First-principles data

When CoRu2Al2 in Imm2, #44 is calculated with DFT-r2SCAN, the mean atomic volume is 13.0 Å³ per atom. When D0a TaNi3 ((001) plane strained biaxially by -0.5%) is calculated with PET-OMAD-S (machine-learned potential), the mean atomic volume is 11.8 Å³ per atom. In the lab, unstrained TaNi3 (Pmmn) shows a volume of 12.34 Å³/atom (diffraction). When NiVO4 in P2/c, #13 is calculated with DFT-r2SCAN, the mean atomic volume is 9.3 Å³ per atom. When TiS2 in Pa-3, #205 is calculated with vdW-DF2, the mean atomic volume is 19.4 Å³ per atom. As measured, TiS2 (C2/m) has a volume of 39.12 Å³/atom (diffraction). We ran DFT-r2SCAN on Cd3MgS4 in R-3m and found that its mean atomic volume is 19.7 Å³ per atom. When Mg5Zr4 in I4/mmm, #139 ((110) plane strained biaxially by +1%) is calculated with MACE-MPA-0 (machine-learned potential), the mean atomic volume is 22.9 Å³ per atom. When Rh2Pd3 in R-3m, #166 (ε_[1-100] = -0.8%, uniaxial) is calculated with PET-OMat-S (machine-learned potential), the mean atomic volume is 14.7 Å³ per atom. When C26H8Cl2F14N2O4 in P-1, #2 is calculated with r2SCAN+D3(BJ), the mean atomic volume is 11.2 Å³ per atom. We ran DFT (LDA) on Co4CuIn in F-43m, #216 (parallel magnetic moments) (remark: doubtful: the cell may not be fully relaxed) and found that its mean atomic volume is 11.8 Å³ per atom. When ordered Mg0.25Cd0.25Hg0.5Se in P-1, #2 ((010) plane strained biaxially by +1.2%) is calculated with PET-MAD-S 1.6 (machine-learned potential), the mean atomic volume is 27.6 Å³ per atom. We ran PET-OMAD-S (machine-learned potential) on Y6WO12 in R-3, #148 and found that its mean atomic volume is 13.3 Å³ per atom. As measured, it has a volume of 13.48 Å³/atom (diffraction). When AgInSe2 in R3m, #160 (Pm-type order, 50% pairs of dissimilar atoms) is calculated with MACE-MPA-0 (machine-learned potential), the mean atomic volume is 29.2 Å³ per atom. In the lab, AgInSe2 (I-42d) shows a volume of 27.27 Å³/atom (diffraction). When Ti5Pt4Al in P4/mmm, #123 is calculated with DFT-r2SCAN, the mean atomic volume is 15.7 Å³ per atom. When ordered Mg0.5Cd0.5S in P3m1, #156 is calculated with PET-MAD-S 1.6 (machine-learned potential), the mean atomic volume is 24.0 Å³ per atom. When CuBS2 in P21, #4 (ε_[001] = +1.5%, uniaxial) is calculated with DFT-HSE06, the mean atomic volume is 16.3 Å³ per atom. We ran DFT-PBEsol on CaGaNO in Pca21 and found that its mean atomic volume is 13.9 Å³ per atom. We ran DFT-PBEsol on URh2Si2 in Fmmm, #69 ((110) plane strained biaxially by +0.75%) and found that its mean atomic volume is 15.9 Å³ per atom. In experiments on unstrained URh2Si2 (I4/mmm), the volume is 15.94 Å³/atom (diffraction). We ran PET-OMat-S (machine-learned potential) on BaRh3Zn2 in P6/mmm and found that its mean atomic volume is 18.7 Å³ per atom. We ran DFT-r2SCAN on AgIn3Sb2Se2 in P-4m2, #115 and found that its mean atomic volume is 31.6 Å³ per atom. We ran SevenNet-0 (machine-learned potential) on CaBi2NbO6 in R3, #146 (remark: doubtful: it relaxed to a cell whose proportions differ from the given one's by over 8%) and found that its mean atomic volume is 15.1 Å³ per atom. We ran r2SCAN+D3(BJ) on C13H10N4S5 in C2 (at 1 GPa) and found that its mean atomic volume is 11.4 Å³ per atom. We ran rev-vdW-DF2 on C2N2 in Pbca, #61 ((001) plane strained biaxially by -2%) and found that its mean atomic volume is 16.0 Å³ per atom. When KLi2InF6 in R-3, #148 is calculated with SevenNet-0 (machine-learned potential), the mean atomic volume is 15.6 Å³ per atom. We ran DFT-HSE06 on TaCu in Pm-3m, #221 and found that its mean atomic volume is 14.9 Å³ per atom.